crystal	space group	case	theory	remark	ω_max(Γ) [cm-1]	experiment
tetragonal rutile SnO2	-	[110] axis strained uniaxially by -0.8%	PET-OMat-S (machine-learned potential)	without LO-TO splitting	712	unstrained SnO2 (rutile, P42/mnm): highest zone-centre phonon 779.2 cm⁻¹ (powder, Raman)
SnPb2STeSe	#44	-	LDA	without LO-TO splitting	175	-